DFT results

formula  symmetry  experiment  method  longitudinal speed of sound in a polycrystal [km/s]  transverse speed of sound in a polycrystal [km/s]  elastic Debye temperature [K]
BeZnSi2Sb2P2  C2  -  r2SCAN  5.789  3.445  407.6
B1 LaSe  -  Debye temperature = 231 K (calorimetric, low-temperature specific heat)  PET-OMAD-S (machine-learned potential)  4.085  1.688  188.9